RhIrO4 (No. 109) | r2SCAN meta-GGA (remark: the magnetic order is undecided) | largest local moment 0.09 μ_B | volume magnetization μ_0M 0.05 T | absolute spin polarisation at the Fermi level 8 % | E(lowest non-FM order) − E(FM) 1.2 meV per magnetic atom
K2PtRuO6 (No. 74) | r2SCAN meta-GGA | largest local moment 1.14 μ_B | volume magnetization μ_0M 0.00 T | absolute spin polarisation at the Fermi level 0.0 % | E(lowest non-FM order) − E(FM) -77.6 meV per magnetic atom
Ta3Co3B2P (No. 174) | r2SCAN meta-GGA | largest local moment 0.94 μ_B | volume magnetization μ_0M 0.00 T | absolute spin polarisation at the Fermi level 0.0 % | E(lowest non-FM order) − E(FM) -35 meV per magnetic atom
Rb3TiCl2F4 (No. 123) | r2SCAN meta-GGA | largest local moment 0.68 μ_B | volume magnetization μ_0M 0.00 T | E(lowest non-FM order) − E(FM) -38 meV per magnetic atom
SrFe2Se4 (I422) | r2SCAN meta-GGA | largest local moment 3.37 μ_B | volume magnetization μ_0M 0.00 T | E(lowest non-FM order) − E(FM) -529 meV per magnetic atom
GdAu4In3 (No. 229) | DFT (PBE) | largest local moment 6.98 μ_B | volume magnetization μ_0M 0.48 T | absolute spin polarisation at the Fermi level 7 % | E(lowest non-FM order) − E(FM) 22 meV per magnetic atom
UCuPO (No. 129) | r²SCAN+rVV10 | largest local moment 1.75 μ_B | volume magnetization μ_0M 0.00 T | E(lowest non-FM order) − E(FM) -187 meV per magnetic atom; vs experiment: ordered moment 2.42 μB (for U, 2 K, neutron powder diffraction)
GdRuPO (No. 129) | DFT (PBE) | largest local moment 6.77 μ_B | volume magnetization μ_0M 0.00 T | absolute spin polarisation at the Fermi level 0.0 % | E(lowest non-FM order) − E(FM) -9 meV per magnetic atom
Pb8Fe3F24 (P-1) | r²SCAN+U (remark: the magnetic order is undecided) | largest local moment 4.07 μ_B | volume magnetization μ_0M 0.14 T | E(lowest non-FM order) − E(FM) -26 meV per magnetic atom
FeNi3Al2 (P-3m1) | r2SCAN meta-GGA | largest local moment 3.06 μ_B | volume magnetization μ_0M 0.00 T | absolute spin polarisation at the Fermi level 0.0 % | E(lowest non-FM order) − E(FM) -43 meV per magnetic atom
Ni4Co3MnO8 (No. 166) | r2SCAN meta-GGA | largest local moment 4.06 μ_B | volume magnetization μ_0M 0.47 T | E(lowest non-FM order) − E(FM) -134 meV per magnetic atom
RuO(SeO3) (No. 12) | HSE06+D3 | largest local moment 0.80 μ_B | volume magnetization μ_0M 0.00 T
GdC6 (No. 191) | r2SCAN meta-GGA | largest local moment 7.08 μ_B | volume magnetization μ_0M 0.00 T | absolute spin polarisation at the Fermi level 0.0 % | E(lowest non-FM order) − E(FM) -31 meV per magnetic atom
CrNiP (No. 62) | r2SCAN meta-GGA | largest local moment 2.83 μ_B | volume magnetization μ_0M 0.99 T | absolute spin polarisation at the Fermi level 75 % | E(lowest non-FM order) − E(FM) 69 meV per magnetic atom; vs experiment: net moment 0.272 μB/atom (with 9.7% by weight of a second CrNiP phase, at 4.2 K, from an Arrott plot of magnetisation, on a polycrystal)
MnF2 (Fd-3m) | r²SCAN+U | largest local moment 4.08 μ_B | volume magnetization μ_0M 0.00 T | E(lowest non-FM order) − E(FM) -29.6 meV per magnetic atom; vs experiment: MnF2 (rutile, P42/mnm): ordered moment 5 μB (for Mn)
BaYMn2O5 (No. 123) | r2SCAN meta-GGA | largest local moment 3.54 μ_B | volume magnetization μ_0M 0.00 T | absolute spin polarisation at the Fermi level 0.0 % | E(lowest non-FM order) − E(FM) -133 meV per magnetic atom; vs experiment: BaYMn2O5 (P4/nmm): ordered moment 2.91 μB (for Mn, powder neutron diffraction), saturation moment per atom 0.1056 μB (powder, magnetization)
double perovskite Tl2NiMnO6 | r²SCAN+U | largest local moment 2.77 μ_B | volume magnetization μ_0M 0.53 T | E(lowest non-FM order) − E(FM) 6 meV per magnetic atom
AlCmO3 (No. 167) | r2SCAN meta-GGA | largest local moment 6.44 μ_B | volume magnetization μ_0M 0.00 T | E(lowest non-FM order) − E(FM) -14 meV per magnetic atom
Mn5RuO8 (No. 12) | r2SCAN meta-GGA | largest local moment 3.88 μ_B | volume magnetization μ_0M 0.00 T | E(lowest non-FM order) − E(FM) -35 meV per magnetic atom
Bi2MnO3F3 (No. 7) | r²SCAN+rVV10 | largest local moment 3.17 μ_B | volume magnetization μ_0M 0.00 T | E(lowest non-FM order) − E(FM) -1 meV per magnetic atom
EuBeSbH (No. 129) | DFT (PBE) | largest local moment 6.56 μ_B | volume magnetization μ_0M 1.12 T | absolute spin polarisation at the Fermi level 68 % | E(lowest non-FM order) − E(FM) 4 meV per magnetic atom
CsLuCuSe3 (No. 63) | r²SCAN+rVV10 (remark: the magnetic order is undecided) | largest local moment 0.10 μ_B | volume magnetization μ_0M 0.02 T | absolute spin polarisation at the Fermi level 22 % | E(lowest non-FM order) − E(FM) 3 meV per magnetic atom
orthorhombic perovskite NdCuO3 | r2SCAN meta-GGA (remark: 4f moments left out) | largest local moment 0.74 μ_B | volume magnetization μ_0M 0.00 T | E(lowest non-FM order) − E(FM) -117 meV per magnetic atom
Mn3Pd7O20 (No. 10) | r²SCAN+U (remark: the magnetic order is undecided) | largest local moment 2.75 μ_B | volume magnetization μ_0M 0.31 T | E(lowest non-FM order) − E(FM) 0.0 meV per magnetic atom
CrVO3(AsO4) (No. 1) | r2SCAN meta-GGA | largest local moment 1.65 μ_B | volume magnetization μ_0M 0.00 T | E(lowest non-FM order) − E(FM) -2 meV per magnetic atom
K3NiO2(O2) (No. 2) | r²SCAN+U (remark: the magnetic order is undecided) | largest local moment 0.49 μ_B | volume magnetization μ_0M 0.09 T | absolute spin polarisation at the Fermi level 100 % | E(lowest non-FM order) − E(FM) 2.1 meV per magnetic atom
Sr2Co2O5 (No. 65) | HSE06 hybrid DFT | largest local moment 2.87 μ_B | volume magnetization μ_0M 0.00 T | E(lowest non-FM order) − E(FM) -362 meV per magnetic atom; vs experiment: SrCoO2.5 (Ima2): ordered moment 3.12 μB (for Co, give or take 0.13, the larger of two, on the octahedral site, at 10 K, by neutron diffraction, on a powder)
TiAuIn (No. 63) | r2SCAN meta-GGA | largest local moment 1.22 μ_B | volume magnetization μ_0M 0.00 T | absolute spin polarisation at the Fermi level 0.0 % | E(lowest non-FM order) − E(FM) -19 meV per magnetic atom
CoGeF6 (R-3) | r²SCAN+U | largest local moment 2.67 μ_B | volume magnetization μ_0M 0.00 T | E(lowest non-FM order) − E(FM) -1 meV per magnetic atom
Mn4F11 (No. 1) | r²SCAN+U | largest local moment 4.05 μ_B | volume magnetization μ_0M 1.04 T | E(lowest non-FM order) − E(FM) 3 meV per magnetic atom
Li2TiCl4 (No. 74) | r2SCAN meta-GGA | largest local moment 1.51 μ_B | volume magnetization μ_0M 0.00 T | E(lowest non-FM order) − E(FM) -53 meV per magnetic atom
Fe2NiPd (No. 119) | r2SCAN meta-GGA | largest local moment 3.18 μ_B | volume magnetization μ_0M 1.69 T | absolute spin polarisation at the Fermi level 70 % | E(lowest non-FM order) − E(FM) 109 meV per magnetic atom